Simulation summary

With r2SCAN, we obtain for Mn2Ge3 (P-3m1) a V/N of 16.6 A^3/atom. With r2SCAN+U, we obtain for PbSb2O6-type SrSb2O6 (P-31m) a V/N of 14.5 A^3/atom. When it is measured, the volume is 14.35 Å³/atom (294 K, diffraction).